Simulation summary

Experimentally, BeN2Si (wurtzite, P63mc) has a density of 3.24 g/cm³ (X-ray density).
Task: estimate the DFT (r2SCAN) result for tetragonal BeN$_2$Si (I$\bar{4}$2d).
Answer: theoretical density 3.132 g/cc, mean NN distance 1.714 Å, unit-cell parameter a 6.952 Å, length of lattice vector c 5.714 Å and average bond length from Si to its 2 closest atoms 1.730 Å

Q: What does SevenNet-l3i5 (machine-learned potential) give for rhombohedral Na$_3$PS$_3$ (R3m)?
A: The c$_{11}$ is 20.83 GPa, the c$_{12}$ is 9.85 GPa, the c$_{13}$ is 21.62 GPa, the c$_{33}$ is 41.37 GPa and the c$_{44}$ is -0.74 GPa.

Task: estimate the rVV10 result for rhombohedral SbScSnTe$_4$ (R3m) (-2% axial strain in the [0001] direction).
Answer: strain energy 1.823 meV/atom and longitudinal stress in uniaxial tension (+) or compression (−) -0.912 GPa

Q: What does DFT (r2SCAN) give for tetragonal strontium cobalt germanide SrCo$_2$Ge$_2$ (I4/mmm)?
A: The bulk resistivity at room temperature is 16 μΩ cm.

Task: estimate the RPA@r²SCAN result for tetragonal strontium iridium rhodium boride SrIrRhB$_2$ (I$\bar{4}$m2).
Answer: formation energy -0.5 eV/atom

Task: estimate the DFT (r2SCAN) result for rhombohedral thallium lead iodide TlPbI$_3$ (R$\bar{3}$) (remark: without LO-TO splitting).
Answer: maximum zone-center phonon frequency (no LO-TO splitting) 94 cm^-1

Task: estimate the r²SCAN+rVV10 result for HfScCu (P4/mmm).
Answer: formation energy -0.1 eV/atom

Task: estimate the AM05 result for Nb4CuSn (I422).
Answer: density of states N(E) averaged over approximately E$_F$ ± 0.2 eV 0.800 states/eV per atom

Q: What does DFT (PBEsol) give for In2Ga5AlAs8 (P3m1)?
A: The atomic volume is 24 A^3/atom.

Q: What does DFT (r2SCAN) give for triclinic Bi$_2$S$_6$SbSc (P1) (+2.4% axial strain in the [001] direction)?
A: The static k value is 29.

Q: What does DFT (r2SCAN) give for orthorhombic AsCa$_2$MgSb (Cmc2$_1$) (under an applied pressure of 2 GPa)?
A: The static k value is 14.

Task: estimate the DFT (PBEsol) result for Sn4SSeTe2 (R3m) (+3.6% biaxial strain in the (11-20) plane).
Answer: atomic volume 29 A^3/atom

Q: What does PET-MAD-S 1.6 (machine-learned potential) give for orthorhombic tin lead silicide Sn$_2$Pb$_3$Si$_3$ (Cmm2) ((001) in-plane biaxial strain of +1%)?
A: The strain energy is 1.168 meV/atom and the mean in-plane stress σ$_∥$ (positive = tensile) is 0.608 GPa.

Task: estimate the RPA@r²SCAN result for tetragonal yttrium titanium oxide YTiO (P4/nmm).
Answer: formation energy -2.1 eV/atom

Q: What does DFT (PBEsol) give for rhombohedral Al$_3$Bi$_3$Ga$_2$P$_2$ (R3m)?
A: The lowest optical phonon frequency at Γ (imaginary shown as negative) is 24.31 cm^-1, the Tr(κ$_L$)/3 at 300 K is 8.320 W/(m K), the κ$_L$ (⊥ c, 300 K) is 10.20 W/(m K) and the isotropic average of the lattice thermal conductivity tensor at 300 K in the absence of isotopic disorder is 8.344 W/(m K).

Task: estimate the PET-OMAD-S (machine-learned potential) result for orthorhombic ordered Ge$_{0.4}$Si$_{0.6}$ (Imma).
Answer: formation energy 0.0 eV/atom

Q: What does DFT (PBEsol) give for ZnGaAl (F-43m)?
A: The density of states N(E) averaged over approximately E$_F$ ± 0.2 eV is 0.315 states/eV per atom, the mean Fermi velocity ⟨v$_F$⟩ is 11.47 10⁵ m/s, the modulus of rigidity (Hill average) is 18.50 GPa, the E$_{Hill}$ is 51.00 GPa, the c$_{11}$ is 86.17 GPa and the c$_{12}$ is 61.82 GPa.

Task: estimate the MACE-MPA-0 (machine-learned potential) result for tetragonal ordered AgIn$_{2.5}$Al$_{0.5}$ (I4/mmm) (remark: without LO-TO splitting).
Answer: maximum zone-center phonon frequency (no LO-TO splitting) 153 cm^-1

Task: estimate the DFT (PBEsol) result for orthorhombic lead germanide PbGe$_7$ (Pmm2) (remark: without LO-TO splitting).
Answer: maximum zone-center phonon frequency (no LO-TO splitting) 274 cm^-1

Task: estimate the DFT (PBEsol) result for monoclinic beryllium cadmium zinc selenide BeCdZn$_2$Se$_4$ (Cm).
Answer: lowest optical phonon frequency at Γ (imaginary shown as negative) 44.41 cm^-1, relative permittivity ε$_r$ (electronic contribution, averaged over directions) 7.183 and polarization-averaged long-wavelength refractive index 2.680

Task: estimate the DFT (LDA) result for orthorhombic AlAsInSb (P222$_1$).
Answer: atomic volume 28 A^3/atom

Task: estimate the DFT (PBEsol) result for CdHg2In3Sb3Se3 (Cm) (on the lattice of CdHg2In3Sb3S3).
Answer: lowest optical phonon frequency at Γ (imaginary shown as negative) 18.02 cm^-1

Task: estimate the DFT (PBEsol) result for rhombohedral cesium niobium chloride CsNbCl$_6$ (R$\bar{3}$m).
Answer: average electron effective mass 1.03 m₀

Q: What does DFT (r2SCAN) give for La2InGa3Al4 (Amm2)?
A: The unit-cell parameter a is 6.189 Å, the cell length b is 6.160 Å, the length of lattice vector c is 11.18 Å, the theoretical density is 5.532 g/cc, the mean NN distance is 2.740 Å and the smallest first-neighbour distance of indium is 2.678 Å.

When AuBr3 (P21/c) is measured, the volume is 30.66 Å³/atom (diffraction).
Task: estimate the PET-OMAD-S+D3(BJ) (machine-learned potential) result for triclinic gold bromide AuBr$_3$ (P$\bar{1}$).
Answer: atomic volume 27 A^3/atom

Task: estimate the r²SCAN+rVV10 result for rhombohedral calcium lanthanum carbide Ca$_2$LaC$_2$ (R$\bar{3}$m) (cell parameters taken from Ca$_2$LaN$_2$).
Answer: density of states N(E) averaged over approximately E$_F$ ± 0.2 eV 1.453 states/eV per atom

Task: estimate the hybrid DFT (HSE06) result for trigonal strontium molybdenum fluoride SrMoF$_6$ (P312) ((11$\bar{2}$0) in-plane biaxial strain of +1.6%).
Answer: unit-cell parameter a 5.510 Å, length of lattice vector c 5.415 Å, theoretical density 3.531 g/cc, mean NN distance 2.010 Å, smallest first-neighbour distance of strontium 2.408 Å and largest Sr–ligand distance in the first coordination shell 2.473 Å

Q: What does WC give for Y3Sb2Se (P-3m1)?
A: The density of states N(E) averaged over approximately E$_F$ ± 0.2 eV is 0.309 states/eV per atom.

Task: estimate the DFT (r2SCAN) result for RbNaNb2O6 (Pm) (remark: doubtful: the cell's symmetry or starting geometry may have kept it from a lower structure).
Answer: relative permittivity ε$_r$ (electronic contribution, averaged over directions) 4.833

Q: What does vdW-DF-C09 give for rhombohedral Sr-Pd compound SrPd (R$\bar{3}$m)?
A: The atomic volume is 31 A^3/atom.

Q: What does DFT (r2SCAN) give for trigonal cadmium boride Cd$_2$B (P$\bar{3}$m1)?
A: The density of states N(E) averaged over approximately E$_F$ ± 0.2 eV is 0.284 states/eV per atom, the direction-averaged Drude plasma frequency is 7.684 eV, the basal-plane Drude plasma energy ħω_p is 7.958 eV, the intraband plasma frequency ω$_p$ (E ∥ c) is 7.105 eV, the orientation-averaged ρλ product is 10.37 10⁻¹⁶ Ω m² and the basal-plane resistivity scaling figure of merit (ρ$_{0λ}$) is 9.741 10⁻¹⁶ Ω m².

Task: estimate the DFT (PBEsol) result for cubic Hf-W-In compound HfWIn$_4$ (F$\bar{4}$3m) (remark: without LO-TO splitting).
Answer: maximum zone-center phonon frequency (no LO-TO splitting) 291 cm^-1